Simulation summary

crystal & symmetry & case & theory & remark & result & measured \\
\hline
triclinic BeCd2ZnAs8 & P1, #1 & - & HSE06 & - & theoretical Eg 1.40 eV & - \\
tetragonal MgInAlS4 & I-4, #82 & - & DD-RSH-CAM with spin-orbit coupling & - & theoretical Eg 4.45 eV & - \\
orthorhombic Li3PS4 & Pmn21, #31 & gap: G0W0, wavelength: 193, period: 100, width: 30, height: 150 & r²SCAN+rVV10 with the gap of G0W0 from r²SCAN, with independent particles & - & film refractive index at 193 nm 2.83; extinction coefficient k of the film at 193 nm 0.38 & - \\
tetragonal Cu3AlS4 & I-42m, #121 & (111) face & r2SCAN & - & surface energy σ 0.66 J m⁻² & - \\
monoclinic BePO2N & Cc, #9 & temperature: 300 & r2SCAN & - & c-axis κ_lat at 300 K from first-principles Boltzmann transport (r²SCAN) 56.10 W/mK & - \\
zinc-blende GaSb & - & - & Boltzmann equation in r²SCAN+rVV10 & - & r2SCAN BTE coherent share of κ_lat at 300 K 0.42 %; κph anisotropy ratio (max/min, 300 K, r2SCAN-BTE) 1.00; κ_lat along the lowest-conductivity axis (T = 300 K, BTE, r²SCAN) 37.93 W/mK; mean ratio of phonon line width to phonon frequency at 300 K (DFT-BTE, r2SCAN) 0.48 %; r²SCAN+rVV10 κl,avg at T = 300 K 37.93 W/mK & thermal conductivity = 40 W/(m K) (300 K) \\
tetragonal K2ZnV2O7 & P-421m, #113 & - & r²SCAN+U & - & elastic shear modulus 20 GPa; Young's modulus 52 GPa & - \\
MgAl2Zr7N11 & Cm & - & PBEsol & - & theoretical Eg 0.00 eV & - \\
ErCl3 & P42/mnm & - & r²SCAN+rVV10 & 4f moments left out & magnetic moment per atom 0.00 μB per atom & - \\
rhombohedral InMoO3 & R3c, #161 & - & r²SCAN+U & - & theoretical minimum direct band gap 1.40 eV & - \\
YZnSn & P63/mmc & - & PBEsol & - & V/N 22.2 Å3/atom & - \\
tetragonal CdIn2Sn & P4/mmm, #123 & - & G0W0 from r²SCAN & - & excited-electron lifetime at 2 eV from one-shot GW 12.6 fs; G0W0 electron inelastic mean free path at 2 eV 15.8 nm; G0W0 electron inelastic mean free path at 5 eV 3.4 nm; G0W0 quasiparticle lifetime of holes 2 eV below the Fermi level 8.7 fs; hole IMFP at 2 eV (G0W0) 10.7 nm & - \\